Computed values

## tetragonal intermetallic TiNbCo2Cu (P4_2/mnm)
optPBE-vdW results
computed band gap: 0.00 eV

## NOCl (Pnma), at 4 GPa
r²SCANh results
remark: doubtful: the step to a band edge, which was taken from another method's bands, may not hold here
computed band gap: 2.62 eV

## Ti6MnCo (Fmmm)
BEEF-vdW results
computed band gap: 0.00 eV

## hexagonal zinc telluride (P6_3mc), -2% uniaxial strain along [11-20]
AM05 results
computed band gap: 1.22 eV
observed: ZnTe (P63mc): band gap 2.3 eV (nanostructure, micro-photoluminescence of single nanowires at room temperature)

## fluorite calcium difluoride, +3% biaxial strain in the (110) plane, other dimensions held
GLLB-SC results
computed band gap: 12.56 eV
observed: unstrained CaF2 (Fm-3m): band gap 12.1 eV (bulk)

## orthorhombic intermetallic La2AgAuGa4 (Amm2)
r²SCAN+rVV10+SOC results
computed band gap: 0.00 eV

## α-copper(I) gallium oxide
hybrid DFT (HSE06) results
computed band gap: 2.43 eV
observed: band gap 2.55 eV (powder, optical absorption)

## PbO2 (Fm-3m)
HSE12 results
computed band gap: 0.00 eV
observed: PbO2 (β, P42/mnm): optical gap 1.7 eV

## orthorhombic SnBe3S3Se (Pmm2)
DFT-PBEsol results
remark: doubtful: the gap is so narrow that the bands may be crossed or inverted
computed band gap: 0.13 eV

## rhombohedral intermetallic V3Cr4 (R-3), +1% uniaxial strain along [0001], other dimensions held
DFT-PBEsol results
computed band gap: 0.00 eV

## trigonal Mo3Co2NiSi3 (molybdenum cobalt nickel silicide) (P3m1), +1% uniaxial strain along [1-100]
HISS results
computed band gap: 0.00 eV

## SnZr3Se6Te2 (P3m1), at 4.5 GPa
r²SCAN+rVV10 results
computed band gap: 0.00 eV

## rhombohedral In3ScO6 (indium scandium oxide) (R-3), +5.4% shear strain between [11-20] and [0001]
TPSS results
computed band gap: 1.92 eV

## monoclinic TiPt2Se5Te (Cm), on the lattice of ZrPt2Se5Te
r²SCANh results
computed band gap: 0.77 eV

## triclinic C48H26N20 (P-1), at 3 GPa
DFT (LDA) results
remark: doubtful: the gap is so narrow that the bands may be crossed or inverted
computed band gap: 0.07 eV

## trigonal Ti6In2N (titanium indium nitride) (P-3m1)
r²SCAN+SOC results
computed band gap: 0.00 eV

## tetragonal MgNi2B2 (magnesium nickel boride) (I4/mmm)
DFT (LDA) results
computed band gap: 0.00 eV

## orthorhombic carbon monoxide (CO) (Pnma), at 1 GPa
BEEF-vdW results
computed band gap: 5.51 eV

## orthorhombic ordered GaP0.25As0.75 (Amm2)
DFT (LDA) results
computed band gap: 0.52 eV
observed: GaP0.25As0.75 (alloy, F-43m): band gap 1.72 eV (film, photoluminescence)

## tetragonal intermetallic NbRu3 (I4/mmm), -3.6% uniaxial strain along [001], other dimensions held
hybrid DFT (HSE06) results
computed band gap: 0.00 eV
observed: unstrained NbRu3 (phase not stated): band gap 0 eV (a metal, no gap)

## tetragonal MgCdPbHgSe4 (I-4), at 4.5 GPa
PBE0 results
computed band gap: 2.32 eV

## rhombohedral ScCuO2, +1.5% biaxial strain in the (0001) plane
DFT (r2SCAN) results
computed band gap: 2.53 eV
observed: unstrained ScCuO2 (3-layer polytype, R-3m): optical gap 3.88 eV (powder, UV-vis absorption spectra)

## monoclinic K2Zr2O5 (potassium zirconium oxide) (C2/m), on the lattice of K2Ti2O5
DFT (r2SCAN) results
computed band gap: 4.57 eV

## rhombohedral ordered Mg0.6Hg0.4S0.2Te0.8 (R3m), +2% uniaxial strain along [1-100]
hybrid DFT (HSE06) results
computed band gap: 1.08 eV

## rhombohedral ordered Hf0.75Zr0.25S2 (R-3m)
HSE06+D3(BJ) results
computed band gap: 1.68 eV

## tetragonal LiTiZr2O6 (lithium titanium zirconium oxide) (I4/m)
DFT-PBEsol results
computed band gap: 0.00 eV

## hexagonal ordered AlSe0.5S0.5 (P-6m2)
PBE0@PBE results
computed band gap: 2.62 eV

## Hf2TiSe6 (C2/m)
HSEsol results
computed band gap: 0.59 eV

## cubic Lu6In2O (lutetium indium oxide) (Fm-3m)
r²SCAN-L results
computed band gap: 0.00 eV

## orthorhombic Ag2SnSe2Te (Cmc2_1), at 0.5 GPa
hybrid DFT (HSE06) results
computed band gap: 0.69 eV

## cubic intermetallic TaMo2 (Fd-3m), on the lattice of TaCr2
hybrid DFT (HSE06) results
computed band gap: 0.00 eV

## monoclinic SrPb5Se6 (strontium lead selenide) (C2/m)
hybrid DFT (HSE06) results
computed band gap: 1.41 eV